DFT results

We ran rVV10 on an isolated sheet of carbon (biaxial strain ε∥ = +1.5%) (remark: doubtful) and found that its work function Φ is 4.4 eV. We ran DFT-PBEsol on SrAg2Si2 (I4/mmm) (-2% biaxial strain in the (001) plane) and found that its atomic volume is 19 A^3/atom. In experiments on unstrained SrAg2Si2 (I4/mmm), the volume is 20.11 Å³/atom (diffraction). When beta-gallium sesquioxide (C2/m, monoclinic) (-1% (100) biaxial strain) is calculated with DFT-PBEsol, the longest Ga–X distance (X = first-shell neighbor) is 2.064 Å and the εzz (z normal to the (100) plane) is 1.281 %. When the calcium manganese bismuth bromide CaMnBiBr (Pmm2, orthorhombic) is calculated with DFT-PBEsol (remark: not the ground state), the net magnetization is 1.2 μ_B/atom. We ran MACE-MPA-0 (machine-learned potential) on the cadmium zinc indium oxide CdZnIn₄O₈ (F4̄3m, cubic) and found that its heat of formation is -1.6 eV atom⁻¹. We ran DFT-PBE on HfNb (R-3m) and found that its D(E) averaged from about 0.2 eV below to about 0.2 eV above EF is 1.464 states/eV per atom and its Fermi-surface average of vF is 4.769 10⁵ m/s. We ran optB88-vdW on the indium aluminum arsenide InAlAs₂ (P3m1, trigonal) (uniaxial strain ∥ [0001]: +1.2%) and found that its harmonic mean of the directional hole effective masses is 0.134 m_e. When the tungsten iron boride WFe₂B₃ (C2/m, monoclinic) is calculated with DFT-PBE, the D(E) averaged from about 0.4 eV below to about 0.4 eV above EF is 0.659 states/eV per atom, the near-EF spin polarization is -23.90 %, the largest single-site spin moment (m_max) is 1.514 Bohr magnetons and the energy relative to the Amm2 ordering is 15.10 meV per atom. When Ru11Mo (Pmm2) (+3% uniaxial strain along [100]) is calculated with DFT-PBE, the unit cell dimension a is 2.812 Å, the unit-cell edge length b is 12.86 Å, the lattice parameter c is 4.691 Å, the density ρ is 11.83 g/cm^3, the average nearest-neighbor distance ⟨dNN⟩ is 2.655 Å and the minimum distance from Ru to its nearest neighbors is 2.642 Å. We ran PBE0@PBE on In2O2ClBr (Pmm2) and found that its calculated minimum direct band gap is 3.998 eV. When SnSi₄C₅ (P3m1, trigonal) is calculated with GFN1-xTB (tight binding), the softest optical mode frequency at q = 0 (negative if unstable) is 88.06 cm^-1. When the hafnium chromium nitride HfCrN₂ (P3̄m1, trigonal) is calculated with WC, the D(E) averaged from about 0.2 eV below to about 0.2 eV above EF is 0.318 states/eV per atom, the Fermi-surface average of vF is 3.908 10⁵ m/s, the near-EF spin polarization is 21.83 % and the largest single-site spin moment (m_max) is 2.217 Bohr magnetons. When NbCo₂Pt intermetallic (P4/mmm, tetragonal) is calculated with PET-OMat-S (machine-learned potential), the atomic volume is 13 A^3/atom. When lithium antimony hexafluoride (R3̄, rhombohedral) is calculated with DFT-r2SCAN, the atomic volume is 13 A^3/atom. When the hafnium tantalum carbide HfTa₃C₄ (Pm3̄m, cubic) (under 2.5 GPa) is calculated with PET-OMAD-S (machine-learned potential), the softest optical mode frequency at q = 0 (negative if unstable) is 120.7 cm^-1. When NbWCo₆ intermetallic (P6̄m2, hexagonal) (-1.2% (0001) biaxial strain) is calculated with MACE-MPA-0 (machine-learned potential), the strain energy Es is 5.336 meV per atom and the half-trace of the in-plane stress tensor (compression negative) is -6.107 GPa. We ran PBE+D3(BJ) on ZrNBr (Pmmn) (+1.6% biaxial strain in the (001) plane) (remark: doubtful) and found that its harmonic mean of the directional hole effective masses is 0.639 m_e. We ran DFT-HSE06 on the yttrium zirconium oxide Y₂ZrO₅ (C2/c, monoclinic) (+2.25% (001) biaxial strain) and found that its calculated E_gap is 5.8 eV. When magnesium titanium trioxide (P4mm, tetragonal) is calculated with DFT-PBEsol, the density ρ is 3.264 g/cm^3, the average nearest-neighbor distance ⟨dNN⟩ is 1.877 Å, the unit cell dimension a is 3.687 Å, the lattice parameter c is 4.496 Å and the mean bond length between the Mg site and its 12 nearest neighbours is 2.653 Å. Measurements on MgTiO3 (hexagonal, R-3) find a density of 3.91 g/cm³. When the titanium vanadium oxide TiVO₄ (Pc, monoclinic) (+1.5% (010) biaxial strain) is calculated with DFT-PBEsol (remark: doubtful: the average over energy may be far from the value at the Fermi level itself, and can even change the other way), the near-EF spin polarization is 83.85 %. We ran DFT (LDA) on Fe₂CoNi₉ intermetallic (Cmmm, orthorhombic) and found that its net magnetization is 1.1 μ_B/atom. We ran DFT-PBEsol on the titanium niobium nitride TiNbN₂ (P4/mmm, tetragonal) and found that its D(E) averaged from about 0.2 eV below to about 0.2 eV above EF is 0.466 states/eV per atom and its energy relative to the Pmm2 phase is -108.4 meV per atom. When KH₂PO₃Te (Cm, monoclinic) (uniaxial strain ∥ [010]: +1.2%) is calculated with DFT-PBEsol, the calculated minimum direct band gap is 3.007 eV. We ran DFT-PBEsol on LaVO3 (Pnma) (+1% biaxial strain in the (001) plane, other dimensions held) and found that its D(E) averaged from about 0.4 eV below to about 0.4 eV above EF is 0.497 states/eV per atom, its near-EF spin polarization is 97.43 % and its largest single-site spin moment (m_max) is 1.731 Bohr magnetons. In experiments on unstrained LaVO3 (Pnma), the ordered moment is 1.2 μB (for V).